Simulation summary

1. AlNiCuMg (F-43m): PBEsol lowest optical phonon at the zone centre (negative if imaginary) 134.9 cm⁻¹, electron-phonon coupling constant λ 0.245, electrons' mean free path at 300 K 17.69 nm
2. AuSr<sub>2</sub> (Pnnm): r2SCAN (remark: without LO-TO splitting) top optical phonon 129 cm⁻¹
3. ordered Sn<sub>0.5</sub>Ge<sub>0.5</sub> (C2/m): mBEEF density of states within about 0.2 eV of the Fermi level 0.015 states/eV per atom
4. HgGeF<sub>6</sub> (R-3): r2SCAN (remark: without LO-TO splitting) top optical phonon 633 cm⁻¹
5. SnGe2Sb2Te6 (R3m), at 2 GPa: r²SCAN+rVV10 change in volume -5.169 %
6. CsCl-type InRh: TM volume 16.4 Å³ per atom [measured: volume 16.32 Å³/atom (diffraction)]
7. RhIr<sub>2</sub>V (P4/mmm), (110) plane strained biaxially by +1%: optB88-vdW (remark: without LO-TO splitting) top optical phonon 206 cm⁻¹
8. BiVO<sub>5</sub> (C2/c): PBEsol (remark: doubtful) static permittivity 14.1